Simulation summary

Cd2N [Pbcn] was studied in DFT-HSE06, where its calculated band gap equals 0.00 eV. Within DFT-PBEsol, Pb2MgMoO6 [C2/m, monoclinic] (remark: doubtful) is found to have an extinction coefficient at 589 nm of 0.251. Within DFT-PBEsol, monoclinic KO3Cl is found to have a calculated band gap of 5.43 eV. Measurements on it find a band gap of 8.0 eV (reflection and photoemission yield spectra). Within DFT-PBEsol, Mn7CuO8 [P4/mmm] (remark: not the ground state) is found to have a formation energy of -1.12 eV per atom. Within HSE12+SOC, ordered W1.5Mo1.5Ni [P4mm, tetragonal] (+1.5% [001]/[110] shear strain) is found to have a calculated band gap of 0.00 eV. InAl3P3Sb [Pmm2, orthorhombic] (uniaxial [001] strain of +2%, laterally clamped) was studied in rev-vdW-DF2, where its calculated band gap equals 0.84 eV. Within GW (G0W0 from HSE06), Ti3Pt4Bi4 [I-42m, tetragonal] is found to have a calculated smallest direct gap of 1.427 eV. GeBr3 [R-3, rhombohedral] (lattice fixed to that of GeI3) was studied in DFT (LDA), where its electron effective mass equals 0.87 electron masses. Within SCAN, Ir2Rh3Ag [P3m1, trigonal] ([0001] axis strained uniaxially by +1.5%) is found to have a density of states within about 0.2 eV of the Fermi level of 1.186 states/eV per atom. Within DFT-r2SCAN, D019 WCo3 [P63/mmc, hexagonal] is found to have a magnetic moment of 0.44 μB per atom. Within LAK, TaSn [F-43m, cubic] is found to have a density of states within about 0.2 eV of the Fermi level of 1.014 states/eV per atom and a mean Fermi velocity of 3.047 10⁵ m/s. Within DFT-r2SCAN, YScO4 [Cm, monoclinic] (remark: doubtful) is found to have an electron effective mass of 4.79 electron masses. Within DFT-r2SCAN, Zr6CN4O [C2] (+3% biaxial strain in the (001) plane) is found to have a longest distance from C to its first shell of neighbours of 2.318 Å and a strain normal to the (001) plane of -2.142 %. Within DFT (LDA), BaCuSi [P63/mmc, hexagonal] is found to have a calculated band gap of 0.00 eV. Within DFT-HSE06, Fr2HfH6 [P-3m1, trigonal] is found to have a volume of 21.2 Å³ per atom. Within DFT-PBEsol, Ag8SbP2 [C2/m, monoclinic] is found to have a lowest optical phonon at the zone centre (negative if imaginary) of 12.33 cm⁻¹. Within PET-OMat-S (machine-learned potential), Sr2CoB2O6 [C2/m, monoclinic] (-1.5% equibiaxial strain in (001)) is found to have an energy relative to the unstrained cell of 4.167 meV/atom and a mean in-plane stress, positive in tension of -3.876 GPa. Within DFT-HSE06, chalcopyrite CuGaTe2 [I-42d] (+0.5% uniaxial strain along [110]) is found to have a mean transverse strain of -0.131 %. Within MACE-MPA-0 (machine-learned potential), Fe3Rh2 [P4/mmm] is found to have a lowest optical phonon at the zone centre (negative if imaginary) of 71.69 cm⁻¹. Cs4CdIn2Cl12 [R-3m, rhombohedral] (lattice fixed to that of Cs4CdBi2Cl12) was studied in DFT-PBEsol (remark: doubtful), where its hole mass (harmonic mean over directions) equals 1.984 m_e. Within rSCAN, Ba3Sc2HfO9 [P-3m1, trigonal] (+1% equibiaxial strain in (0001)) is found to have a density of states within about 0.4 eV of the Fermi level of 0.806 states/eV per atom. ThBi [P63/mmc, hexagonal] was studied in SOGGA11, where its lowest optical phonon at the zone centre (negative if imaginary) equals 83.06 cm⁻¹. Within MACE-MPA-0+D3(BJ) (machine-learned potential), C3H5N3O8 [Cmc21, orthorhombic] is found to have a lowest optical phonon at the zone centre (negative if imaginary) of 23.62 cm⁻¹. Within DFT-HSE06, TaCoGa2 [Cmcm, orthorhombic] is found to have a bulk modulus of 189 GPa.